DFT (r2SCAN) gives Hg2CuZr (space group F-43m) a unit-cell parameter a of 6.693 Å, a crystal density of 12.32 g/cc, a mean nearest-neighbour distance of 2.898 Å, a shortest Zr–neighbor distance in the first coordination shell of 2.898 Å and a d_max from Zr to its first coordination shell of 2.898 Å. When it is measured, a = 6.96 Å (diffraction). PBE+D3(BJ) gives GaTaAs2Br2 (space group Pm) (at 1 GPa) a unit-cell parameter a of 5.772 Å, a b-axis lattice constant of 3.573 Å, a unit-cell parameter c of 6.499 Å, a crystal density of 6.962 g/cc and a mean nearest-neighbour distance of 2.584 Å. DFT (PBEsol) gives alpha-WP2 (-1.6% uniaxial strain along [010]) a unit-cell parameter a of 8.478 Å, a b-axis lattice constant of 3.101 Å, a unit-cell parameter c of 7.484 Å, a crystal density of 9.501 g/cc, a mean nearest-neighbour distance of 2.378 Å and a shortest P–neighbor distance in the first coordination shell of 2.188 Å. Experimentally, WP2 (alpha, monoclinic OsGe2-type, C2/m) has a = 8.49, b = 3.162, c = 7.456 Å (single crystal, single-crystal X-ray diffraction, on the paper's own axes). Experimentally, unstrained WP2 (α, C2/m) has a density of 9.3 g/cm³. PBE+D3(BJ) predicts that AuSbPBr (space group P3m1) (at 0.5 GPa) has a unit-cell parameter a of 3.621 Å, a unit-cell parameter c of 17.64 Å, a crystal density of 7.122 g/cc, a mean nearest-neighbour distance of 2.493 Å, a d_max from Au to its first coordination shell of 2.614 Å and a volume change of -1.202 %. DFT (PBE) predicts that Hf2Li6O7 (space group C2/c) (+3% biaxial strain in the (001) plane) has a unit-cell parameter a of 10.74 Å, a b-axis lattice constant of 6.159 Å, a unit-cell parameter c of 10.05 Å, a crystal density of 5.198 g/cc, a mean nearest-neighbour distance of 2.039 Å and a shortest Li–neighbor distance in the first coordination shell of 1.978 Å. When Hf2Li6O7 (C2/c) is measured, a = 10.416, b = 5.968, c = 10.159 Å (powder X-ray diffraction, on the paper's own axes). DFT (PBE) gives PtNi3Ge2Si2 (space group P4mm) a unit-cell parameter a of 3.309 Å, a unit-cell parameter c of 9.789 Å, a crystal density of 8.869 g/cc, a mean nearest-neighbour distance of 2.385 Å, a shortest Pt–neighbor distance in the first coordination shell of 2.459 Å and a d_max from Pt to its first coordination shell of 2.861 Å. DFT (r2SCAN) predicts that ordered Cd0.5Zn0.5Sn2O5 (space group Amm2) (+2% biaxial strain in the (010) plane) has a unit-cell parameter a of 10.75 Å, a b-axis lattice constant of 3.862 Å, a unit-cell parameter c of 10.74 Å, a crystal density of 6.050 g/cc, a mean nearest-neighbour distance of 2.041 Å and a shortest Cd–neighbor distance in the first coordination shell of 2.174 Å. DFT (PBEsol) predicts that ordered Mg0.5Cd0.25Zn0.25O (space group C2/m) has a unit-cell parameter a of 10.24 Å, a b-axis lattice constant of 3.076 Å, a unit-cell parameter c of 5.367 Å, a crystal density of 5.789 g/cc, a mean nearest-neighbour distance of 2.117 Å and a lattice parameter β (conventional cell) of 99.88 deg. DFT (PBE) predicts that SnHfZn2O6 (space group R3) has a unit-cell parameter a of 5.340 Å, a unit-cell parameter c of 14.41 Å, a crystal density of 7.335 g/cc, a mean nearest-neighbour distance of 2.005 Å, a shortest Sn–neighbor distance in the first coordination shell of 2.081 Å and a d_max from Sn to its first coordination shell of 2.107 Å. DFT (PBE) predicts that Ba2ZrSi2O8 (space group P4bm) (-3% biaxial strain in the (001) plane) has a unit-cell parameter a of 8.577 Å, a unit-cell parameter c of 5.443 Å, a crystal density of 4.562 g/cc, a mean nearest-neighbour distance of 1.826 Å, a shortest Si–neighbor distance in the first coordination shell of 1.604 Å and a d_max from Si to its first coordination shell of 1.660 Å. DFT (PBE) gives Zr2HF (space group P-4m2) (at 6 GPa) a unit-cell parameter a of 3.199 Å, a unit-cell parameter c of 5.447 Å, a crystal density of 6.031 g/cc, a mean nearest-neighbour distance of 2.042 Å and a ⟨d⟩ from the Zr site to its 2 NNs of 1.979 Å. DFT (PBE) predicts that cubic AlP has a unit-cell parameter a of 5.507 Å, a crystal density of 2.305 g/cc, a mean nearest-neighbour distance of 2.384 Å, a shortest Al–neighbor distance in the first coordination shell of 2.384 Å and a d_max from Al to its first coordination shell of 2.384 Å. When it is measured, a = 5.451 Å (cubic) and the density is 2.4 g/cm³ (cubic, 300 K). DFT (PBE) predicts that Zr2Ni2ZnGe (space group Amm2) (+2% uniaxial strain along [010]) has a unit-cell parameter a of 8.154 Å, a b-axis lattice constant of 5.232 Å, a unit-cell parameter c of 8.768 Å, a crystal density of 7.776 g/cc, a mean nearest-neighbour distance of 2.609 Å and a shortest Zr–neighbor distance in the first coordination shell of 2.793 Å. DFT (PBEsol) predicts that TeMoS6 (space group P4/mmm) (at 4 GPa) has a unit-cell parameter a of 4.739 Å, a unit-cell parameter c of 9.548 Å, a crystal density of 3.221 g/cc, a mean nearest-neighbour distance of 2.326 Å and a ⟨d⟩ from the Te site to its 6 NNs of 2.420 Å. DFT (r2SCAN) predicts that AgRbO (space group I4/mmm) (-0.5% biaxial strain in the (001) plane) has a unit-cell parameter a of 9.986 Å, a unit-cell parameter c of 5.822 Å, a crystal density of 4.790 g/cc, a mean nearest-neighbour distance of 2.302 Å, a shortest O–neighbor distance in the first coordination shell of 2.049 Å and a d_max from O to its first coordination shell of 2.049 Å. In the lab, unstrained AgRbO (I4/mmm) shows a = 10.025, c = 5.67 Å (diffraction). DFT (PBEsol) gives Pb2TiSnO6 (space group I4mm) a unit-cell parameter a of 5.657 Å, a unit-cell parameter c of 8.085 Å, a crystal density of 8.690 g/cc and a mean nearest-neighbour distance of 2.076 Å.